Computed values

compound; space group; case; functional; calculated E_gap [eV]; lab value
Hf3Na2Cl8; R3m; +4.5% biaxial (11-20) strain at constant perpendicular cell length; PBE0@PBE; 1.56; -
SnGe; I-4m2; +1% biaxial (110) strain at constant perpendicular cell length; LDA; 0.00; -
Ni3Al5; P4/mmm; -2% biaxial strain in the (001) plane; LDA; 0.00; -
GaAl2BN4; Pmm2; at 8 GPa; HSE06@PBE; 2.95; -
ZnMg3O4; P4/mmm; -3.6% uniaxial deformation along [001]; HSE06@PBE; 4.61; -
SiO2 (silicon(IV) oxide); I41/amd; -; PBE0; 8.90; SiO2 (hexagonal, P3121): band gap = 8.9 eV (direct)
Mg2SiGeO6; Cm; -; r²SCAN; 4.18; -
GaAl2B3N6; P3m1; -; HSE03; 4.69; -
FeGaO3 (gallium iron oxide); R32; at 4 gigapascals; HSE; 3.81; FeGaO3 (orthorhombic Pna21) at ambient pressure: band gap = 2.2 eV (powder, 300 K, UV-vis diffuse reflectance)
y-YDS; -; -1% uniaxial deformation along [100]; HSE06@PBE; 7.09; -
Ti2N2FBr; -; sheet, +1.5% biaxial strain in its plane; HSE; 1.58; -
Cd2STe; Cm; +2% biaxial strain in the (010) plane; GGA-PBEsol; 0.00; -